Simulation summary

When UAsSe (P4/nmm) is measured, the saturation moment per atom is 0.43 μB (4.2 K, spontaneous moment from easy-axis magnetisation). According to r2SCAN meta-GGA, UAsSe in P4/nmm, #129 has a net magnetic moment of 0.88 μB per atom. At the MACE-MPA-0 (machine-learned potential) level, CoAl2 in I4/mmm, #139 shows a formation energy of -0.42 eV per atom. According to DFT (PBEsol), full-Heusler ZrCo2Ga (+1% biaxial strain in the (001) plane) has an orbital moment of the most magnetic element of 0.021 μB, an energy relative to the unstrained cell of 2.010 meV/atom and a mean in-plane stress, positive in tension of 2.504 GPa. At the r2SCAN+D3(BJ) level, Nb2Sn2S7Se in P3m1, #156 shows a volume of 21.3 Å³ per atom.